DFT results

Mg₃Sn, (0001) film, about 10 Å thick, with cadmium in place of the outermost magnesium
functional: LDA
work function: 4.23 eV

Si₂GeC in No. 1, neutral V_{C} center (site 2 of 3), periodic cell with 36 atoms
functional: PBEsol
mean outward shift of the defect site's first shell of neighbours: -0.073 Å
largest shift of a host atom: 0.413 Å

wurtzite LiCl
functional: PBE
formation energy: -1.88 eV/atom
observed: LiCl (Fm-3m): formation enthalpy -408.3 kJ/mol (at 298 K)

Pt₃Hg(1 1 1) surface in No. 221, 11.6 Å thick film
functional: PBEsol
density of states within about 0.2 eV of the Fermi level: 1.013 states/eV per atom

Ga₂Al₃As₅ in No. 8
functional: PET-OMat-S (machine-learned potential)
formation energy: -0.42 eV/atom

InGa₃Te₂Se₂ in No. 156, neutral V_{Se} center (site 2 of 2), supercell size: 32 atoms, reference: pure elements
functional: PBE+D3(BJ)
remark: doubtful: the cell, or its vacuum, may be too small for this result
formation energy: 2.63 eV

AgCuAl2 in Imm2
functional: PW91
remark: without LO-TO splitting
highest zone-center phonon frequency: 325 cm-1

In₃Ga₂P₃As₂(0 1 0) surface in No. 44, 8.1 Å thick film
functional: LDA
mean distance to the nearest neighbour: 2.431 Å
distance between the film's outermost nuclei: 6.765 Å
shortest distance between two atoms: 2.315 Å

Cd3HgZnTe5 in Cm, (010) surface, 4.5 Å film
functional: PET-OMAD-S+D3(BJ) (machine-learned potential)
surface energy: 0.42 J/m2

Nb₂W₃ in No. 139, neutral W_{Nb} center, W-rich limit, 25-atom supercell
functional: PBEsol
formation energy: -0.18 eV

Fe₂B(1 0 1) surface in No. 140, 6.4 Å thick film
functional: PBEsol
density of states within about 0.2 eV of the Fermi level: 0.836 states/eV per atom
spin polarisation near the Fermi level: -34.75 %
largest spin moment on one atom: 2.353 μB

PtNiSi₂(1 0 0) surface in No. 31, 10.6 Å thick film
functional: WC
density of states within about 0.2 eV of the Fermi level: 0.359 states/eV per atom

Li₂Mg in No. 139
functional: vdW-DF-C09
formation energy: -0.04 eV/atom

In4Ga4As4BiSb3 in R3m
functional: LDA
volume: 28.1 Å³/atom

A-type Sc₂O₃(0001) surface, 11.1 Å thick film
functional: r2SCAN
calculated band gap: 4.34 eV
observed: bulk Sc2O3 (cubic, Ia-3): band gap 6.0 eV

AlBN₂ in No. 156
functional: PET-OMAD-S (machine-learned potential)
volume: 8.2 Å³/atom

Ga₂Sc₅InN₈ in No. 1
functional: PBE
mean electron effective mass: 0.30 m_e

hexagonal GeSb4Te7 in P-3m1, neutral Sb-on-Te antisite (site 2 of 4), 36-atom cell
functional: rev-vdW-DF2
calculated gap between filled and empty levels: 0.000 eV

Ta₂WMo in No. 12, Bi_{W} center, 12.5% Bi doping
functional: PBEsol
lattice constant a: 5.615 Å
lattice constant b: 9.008 Å
lattice constant c: 2.815 Å
mean distance from the doped site to its 8 nearest neighbours: 2.875 Å
change in volume per atom: 1.556 %

w-InN
functional: PBEsol
lattice constant a: 3.531 Å
lattice constant c: 5.704 Å
observed: a = 3.533, c = 5.693 Å (hexagonal)

Al₂Cu, (101) film, about 10 Å thick, with iridium in place of the outermost copper
functional: PBEsol
work function: 4.61 eV

SnTiS4 in P-3m1, As substituting for S (next to 3 Ti), 6.25% As
functional: LDA (VWN)
remark: doubtful
net spin moment of the cell: 0.003 μB
largest spin moment on one atom: 0.001 μB

SnSiO₄ in No. 4
functional: HSE06@PBE
calculated widest gap near the Fermi level: 4.253 eV
calculated gap between filled and empty levels: 4.253 eV

InSc2N3 in P-3m1, (10-10) surface, 8.4 Å film
functional: LDA
electron affinity: 3.82 eV

W₂Mo(10-10) surface in No. 164, 15.4 Å thick film
functional: LDA
density of states within about 0.2 eV of the Fermi level: 0.601 states/eV per atom

pyrite-type SnO₂
functional: PET-OMAD-S (machine-learned potential)
shear modulus (Hill average): 101.2 GPa
Young's modulus (Hill average): 260.4 GPa
elastic constant C11: 324.8 GPa
elastic constant C12: 141.9 GPa
elastic constant C44: 108.3 GPa
Poisson's ratio (Hill average): 0.286
observed: SnO2 (P42/mnm): Young's modulus 230 GPa (typical, dense ceramic), Poisson's ratio 0.29 (single crystal, Voigt-Reuss-Hill average of ultrasonic elastic constants); SnO2 (cassiterite (rutile structure), P42/mnm): shear modulus 101.8 GPa (298 K, isotropic average)

Cu₅ZnS₄Te₂ in No. 156, P_{S} center (site 3 of 4), 25% P doping
functional: PBE+D3(BJ)
density of states within about 0.4 eV of the Fermi level: 0.450 states/eV per atom

Ba₂HgBi₂ in No. 72
functional: MACE-MPA-0 (machine-learned potential)
shear modulus (Hill average): 11.03 GPa
Young's modulus (Hill average): 28.56 GPa
Poisson's ratio (Hill average): 0.294
longitudinal speed of sound in a polycrystal: 2.297 km/s
transverse speed of sound in a polycrystal: 1.240 km/s
elastic Debye temperature: 119.2 K

MnNiP(0 1 0) surface in No. 62, 6.9 Å thick film
functional: LDA
remark: doubtful: it includes the strain energy of another functional's geometry
surface energy: 2.29 J/m2

ZrTiO₄(1 0 0) surface in No. 12, 15.4 Å thick film
functional: PBEsol
ionization energy: 5.85 eV

AgPS₃ in No. 12
functional: PBE
mean distance from S to its nearest neighbour: 2.056 Å

WMoN₂ in No. 156, neutral V_{N} center (site 2 of 4), periodic cell with 32 atoms
functional: r2SCAN
density of states within about 0.4 eV of the Fermi level: 0.380 states/eV per atom